First-principles data

Within RPA, on RPBE's structures, rutile RuO₂ (110) is found to have a H adsorption energy (RPA) of -1.22 eV.
Within the study of a defect (r²SCAN+rVV10, against HSE06's band edges), Agᵢ in AlS in R3m is found to have an E_f(defect) at E_F = (E_V + E_C)/2 for the most favorable chemical potentials of 1.24 eV and an energy to form the interstitial from its elemental reservoir at a mid-gap Fermi level of 1.15 eV.
Ti6PtAu in Pm-3 was studied in DFT-r2SCAN, where its magnetic moment per atom equals 0.00 μB/atom.
Within DFT-r2SCAN, Co₄ThPr in R3m is found to have an atomic volume of 16.5 A^3/atom.
Within DFT-r2SCAN, Mn₂BaP₂ in I4/mmm is found to have a bulk modulus B of 55 GPa.
HfTi3N4 in Cmmm (element: N, hole: whole) was studied in r²SCAN, with a whole hole, where its first-inflection energy of the nitrogen K absorption edge with a full 1s core hole equals 397.5 eV, its N K-edge first-peak energy with a full core hole equals 399.0 eV, its X-ray absorption cross section at the first maximum of the nitrogen K edge in the full-core-hole approximation equals 1.321 Mb and its photon energy of the most intense N 1s NEXAFS resonance with a full core hole equals 400.7 eV.
Within DFT-r2SCAN, Ho₂BaO₄ in Pnma is found to have a D_calc of 8.23 g/cc and an energy above the lowest-energy combination of other phases of -21 meV/atom.
Within DFT-HSE06, CsSmSe2 in R-3m (remark: 4f levels left out) is found to have a calculated lowest direct bandgap of 3.21 eV and a calculated SOC-corrected band gap of 2.39 eV.
Ni31Si12 in P321 was studied in DFT-PBEsol, where its magnetic moment per atom equals 0.00 μB/atom.
Within DFT-PBEsol, UB₁₂ in Fm-3m (compare: elements) is found to have a DFT energy gap at the PBEsol level of 0.00 eV. In experiments on UB12 (Fm-3m), the band gap is 0 eV (a metal, no gap).
Zr₃HfC₄ in Pm-3m was studied in DFT-PBEsol, where its E_f equals -0.94 eV atom⁻¹.
Within DFT-r2SCAN, Ni₇Si in Fm-3m is found to have a modulus of elasticity in shear of 105 GPa and an elastic modulus of 272 GPa.